Al2Te2ClBr in Cm, monoclinic, neutral Cl monovacancy (V_Cl), supercell size: 36 atoms
functional: HSE06+D3(BJ)
calculated largest gap near EF: 1.613 eV
calculated energy gap between occupied and unoccupied states: 1.613 eV
net spin magnetization integrated over the cell: 1 μ_B
highest spin moment of any atom: 0.334 μ_B

alpha-quartz germanium dioxide in P3_121, trigonal, substitutional W impurity at the Ge site (W_Ge), substituted fraction x = 1/9
functional: HSE06
calculated largest gap near EF: 3.817 eV
calculated energy gap between occupied and unoccupied states: 1.259 eV
net spin magnetization integrated over the cell: 2 μ_B
highest spin moment of any atom: 0.935 μ_B
measured: undoped GeO2 (hexagonal, quartz type, P3121): band gap = 6.6 eV

CsCrTe2 in R3m, rhombohedral, neutral Cr monovacancy (V_Cr), supercell size: 28 atoms
functional: HSE06
calculated largest gap near EF: 0.616 eV
calculated energy gap between occupied and unoccupied states: 0.000 eV
net spin magnetization integrated over the cell: 15 μ_B
highest spin moment of any atom: 3.413 μ_B

GeSb2Se2Te2 in Cm, monoclinic, substitutional S impurity at the Te site (S_Te) (next to 3 Ge and 3 Sb), substituted fraction x = 1/12
functional: r2SCAN50
calculated largest gap near EF: 1.545 eV
calculated energy gap between occupied and unoccupied states: 1.545 eV

ordered Ga0.4Al0.6N in C2/m, monoclinic
functional: MGGAC
calculated largest gap near EF: 3.696 eV
calculated energy gap between occupied and unoccupied states: 3.696 eV
measured: Ga0.4Al0.6N (alloy, wurtzite, P63mc): band gap = 4.72 eV (film, 295 K, optical transmission)

BeInAlSe4 in I-4, tetragonal
functional: HSE06
calculated largest gap near EF: 2.584 eV
calculated energy gap between occupied and unoccupied states: 2.584 eV

Sc3In3AlN7 in R3m, neutral Sc-on-In antisite (site 2 of 3), 42-atom cell
functional: HSE06
calculated largest gap near EF: 2.211 eV
calculated energy gap between occupied and unoccupied states: 2.211 eV

silver thioarsenate in Pmn2_1, orthorhombic, substitutional Na impurity at the Ag site (Na_Ag) (site 2 of 2), substituted fraction x = 1/12
functional: LDA
remark: doubtful
calculated largest gap near EF: 0.665 eV

HgZn2SSe2 in Cm, neutral S vacancy, 36-atom cell
functional: PBEsol
calculated largest gap near EF: 0.904 eV
calculated energy gap between occupied and unoccupied states: 0.904 eV

copper molybdate-III in P-1, triclinic
functional: HSE06
remark: not the ground state
calculated largest gap near EF: 2.562 eV
calculated energy gap between occupied and unoccupied states: 2.562 eV
highest spin moment of any atom: 0.771 μ_B

CdHg4As2I4 in P2_1, monoclinic, neutral As antisite on the Hg site (As_Hg) (site 3 of 4), supercell size: 44 atoms
functional: HSE06
calculated largest gap near EF: 1.360 eV
calculated energy gap between occupied and unoccupied states: 0.000 eV

Ag3VSe4 in Pmn2_1, orthorhombic
functional: HSE06
calculated largest gap near EF: 1.082 eV
calculated energy gap between occupied and unoccupied states: 1.082 eV